Computed values

| crystal | symmetry | theory | bulk modulus K [GPa] | expt. |
|---|---|---|---|---|
| VSi₂ | I4/mmm | r2SCAN | 186 | VSi2 (P6222): bulk modulus = 167.2 GPa (single crystal, Hill average of measured single-crystal elastic constants) |